First-principles data

Br6 In1 Lu1 Sr1 (P312, No. 149) was studied in DFT (PBE), where its computed band-gap energy equals 3.49 eV.
Be1 F4 Sn1 (P2_1/m, No. 11) was studied in rev-vdW-DF2, where its computed band-gap energy equals 4.51 eV.
Ag1 K1 O2 Rb2 (Ibam, No. 72) was studied in hybrid DFT (HSE06), where its computed band-gap energy equals 3.02 eV.
Within DFT (r2SCAN), F6 Fe1 Na1 Pd1 (P312, No. 149) is found to have a computed band-gap energy of 2.06 eV.
Within DFT (r2SCAN), As1 Be2 Ca1 P1 (Pnma, No. 62) is found to have a computed band-gap energy of 0.72 eV.
Ba2 Br1 F2 I1 (Pmma, No. 51) was studied in HSEsol, where its computed band-gap energy equals 5.10 eV.
Al2 Ga1 In1 P4 (I-42m, No. 121) was studied in hybrid DFT (HSE06), where its computed band-gap energy equals 2.32 eV.
Cu4 Ge4 Lu3 (Immm, No. 71) was studied in DFT (r2SCAN), where its computed band-gap energy equals 0.00 eV.
S2 Sb2 Se1 (P2_1, No. 4) was studied in DD-r²SCANH with spin-orbit coupling, where its computed band-gap energy equals 1.93 eV. In the lab, S2 Sb2 Se1 (alloy, Pnma) shows a band gap of 1.42 eV (film, optical transmission).
Within hybrid DFT (HSE06), LiBa3Cu2P3 (P-62m) is found to have a computed band-gap energy of 0.91 eV.
Within hybrid DFT (HSE06), anti-K2NiF4-type Ba4As2O is found to have a computed band-gap energy of 1.26 eV.
NaBaIrH6 (F-43m) was studied in hybrid DFT (HSE06), where its computed band-gap energy equals 4.55 eV.
Na4SnS4 (P-421c) was studied in hybrid DFT (HSE06), where its computed band-gap energy equals 3.19 eV. Experiment gives Na4SnS4 (tetragonal, second modification) a band gap of 3.25 eV.
calcium silicofluoride (R-3, No. 148) (spin-unpolarized) was studied in DFT (r2SCAN), where its computed band-gap energy equals 8.73 eV.
Within DFT (r2SCAN), Ag1 Mg3 (Pm-3n, No. 223) is found to have a computed band-gap energy of 0.00 eV. As measured, Ag1 Mg3 (phase not stated) has a band gap of 0 eV (metallic, no gap).
Li1 O4 Rh1 Sn1 (Imma, No. 74) was studied in hybrid DFT (HSE06), where its computed band-gap energy equals 3.40 eV.
F6 Pd1 Rb1 V1 (F-43m, No. 216) was studied in r²SCAN+U, where its computed band-gap energy equals 0.74 eV.
Ca1 O6 Si2 V1 (C2/c, No. 15) was studied in DFT (r2SCAN), where its computed band-gap energy equals 2.00 eV.
sodium hexafluorophosphate (R-3, No. 148) was studied in r²SCAN0, where its computed band-gap energy equals 11.68 eV.
Within hybrid DFT (HSE06), LiAlTe2 (I-42d) is found to have a computed band-gap energy of 3.13 eV.
Within hybrid DFT (HSE06), Lu2 O5 Pb2 (P2_1/m, No. 11) is found to have a computed band-gap energy of 2.33 eV.
Ga1 Mn2 Pt1 (I4/mmm, No. 139) was studied in DFT (r2SCAN), where its computed band-gap energy equals 0.00 eV.
Within DD-r²SCANH with spin-orbit coupling, rhombohedral perovskite BiAlO3 is found to have a computed band-gap energy of 4.27 eV.
Within hybrid DFT (HSE06), Au1 Br3 Cl1 Rb1 (Pc, No. 7) is found to have a computed band-gap energy of 2.47 eV.
Mn3Co5Al2 (I4/m) was studied in DFT (r2SCAN), where its computed band-gap energy equals 0.00 eV.
Br6 Na3 Sm1 (R-3, No. 148) was studied in hybrid DFT (HSE06) (remark: 4f levels left out), where its computed band-gap energy equals 5.56 eV.
silver tetrachloropalladate(II) (Cmce, No. 64) was studied in hybrid DFT (HSE06), where its computed band-gap energy equals 2.61 eV.
Within DD-r²SCANH with spin-orbit coupling, Ba3 Hf1 O9 Sn2 (P-3m1, No. 164) is found to have a computed band-gap energy of 5.45 eV.
calcium dioxide (P2/c, No. 13) was studied in DFT (r2SCAN), where its computed band-gap energy equals 4.05 eV.
Within DFT (PBE), Pb1 Sr1 (P4/mmm, No. 123) is found to have a computed band-gap energy of 0.00 eV.
Br2 Fr1 I2 Tl1 (C2/c, No. 15) was studied in hybrid DFT (HSE06), where its computed band-gap energy equals 2.21 eV.
In1 Ir1 (P6_3/mmc, No. 194) was studied in DFT (PBE), where its computed band-gap energy equals 0.00 eV.